Formula  Space group  System  measured  Theory  Remark  Result
NaAg₃Cl₄  P4̄3m, cubic  -  -  GFN1-xTB (tight binding)  -  me* 1.11 m_e
Hf₃TiS₈  -  freestanding sheet  -  DFT-PBEsol  -  IP 6.14 eV
MgCdZnO₃  P3m1, trigonal  +1% biaxial strain in the (11-20) plane  -  DFT (r2SCAN)  -  me* 0.23 m_e
InGa2AlSe6  R3  -0.8% biaxial strain in the (0001) plane  -  DFT-PBEsol  -  cell parameter a 6.508 Å; lattice constant c 17.82 Å; volumetric mass density 5.756 g/cm³; mean nearest-neighbour (NN) spacing 2.528 Å; distance from selenium to the closest atom in its first coordination shell 2.507 Å; maximum first-shell bond length around selenium 2.838 Å
body-centered cubic W  -  -  shear modulus 160 GPa (isotropic-solid value), Young's modulus 400 GPa (bulk), C11 533 GPa (bcc), C12 205 GPa (bcc)  DFT-PBEsol  -  electronic density of states near the Fermi level (within about 0.2 eV) 0.462 states/eV per atom; average electron speed at the Fermi level 8.222 10⁵ m/s; Hill-averaged shear modulus GH 157.8 GPa; modulus of elasticity (Hill average) 407.7 GPa; C11 548.9 GPa; C12 213.9 GPa
Ti₄PdNi₃Si₄  Pm, monoclinic  -  -  DFT (r2SCAN)  -  calculated band gap Eg 0.00 eV
Hf₆AlSiC₄  P6̄m2, hexagonal  -  -  DFT-PBE  -  electronic density of states near the Fermi level (within about 0.4 eV) 0.250 states/eV per atom
Pt₃Zn₃Al₂  R3m, rhombohedral  -  -  RPBE  -  mean atomic volume 17.0 Å^3/atom
HfC  P63mc  -  -  PET-OMat-S (machine-learned potential)  -  mean atomic volume 15.3 Å^3/atom
HfZrO4  P-4m2  -0.8% uniaxial strain along [110]  -  DFT-PBEsol  -  mean lateral strain ε_lat 0.171 %
cubic diamond (C)  -  at 1.5 GPa  C (Fd-3m) at ambient pressure: volume 5.67 Å³/atom (313 K, diffraction)  DFT (LDA)  -  mean atomic volume 5.5 Å^3/atom
CaSr₄  R3̄m, rhombohedral  -  -  PET-OMAD-S (machine-learned potential)  -  bulk modulus B0 13 GPa
wurtzite AlSb  -  -  AlSb (F-43m): volume 28.86 Å³/atom (diffraction)  SevenNet-l3i5+D3(BJ) (machine-learned potential)  -  mean atomic volume 29.2 Å^3/atom
RhAuPb₄  I422, tetragonal  -  -  SCAN  -  electronic density of states near the Fermi level (within about 0.2 eV) 0.524 states/eV per atom
Ga3AlN2As2  Cmm2  +1% biaxial strain in the (001) plane, other dimensions held  -  DFT-PBEsol  -  mean nearest-neighbour (NN) spacing 2.115 Å; distance from gallium to the closest atom in its first coordination shell 2.083 Å; maximum first-shell bond length around gallium 2.087 Å
CoCu  R3̄m, rhombohedral  -  -  DFT (LDA)  -  electronic density of states near the Fermi level (within about 0.4 eV) 1.057 states/eV per atom; spin polarization P close to the Fermi level -61.20 %; maximum local spin moment 1.428 μB
PbSi₃CGe₃  Pmm2, orthorhombic  +1% biaxial strain in the (100) plane  -  DFT-PBE  -  electronic density of states near the Fermi level (within about 0.2 eV) 0.196 states/eV per atom
AgAlS₂  P3m1, trigonal  +1% uniaxial strain along [1-100]  unstrained AgAlS2 (P3m1): volume 18.14 Å³/atom (diffraction)  AM05  -  mean atomic volume 18.0 Å^3/atom
ScCu₂InO₄  P3̄m1, trigonal  -3% biaxial strain in the (0001) plane  -  DFT-PBE  -  mean atomic volume 13.1 Å^3/atom
YAlGa2N4  I-4  +0.8% uniaxial strain along [001]  -  mBJ  -  directionally averaged hole effective mass (harmonic mean) 2.012 m_e
TaW₂MoSe₈  Pmm2, orthorhombic  -1% biaxial strain in the (010) plane  -  PBE+D3(BJ)  doubtful  electronic density of states near the Fermi level (within about 0.4 eV) 0.266 states/eV per atom
TaNbAsP  Pc, monoclinic  -  -  PET-OMat-S (machine-learned potential)  -  E_form -0.75 eV/atom
Mn2Fe3Pt3  Pmm2  -  -  DFT-PBEsol  doubtful  mean atomic volume 12.6 Å^3/atom
Al₂AsSb  P4̄m2, tetragonal  -  -  revPBE  -  me* 0.11 m_e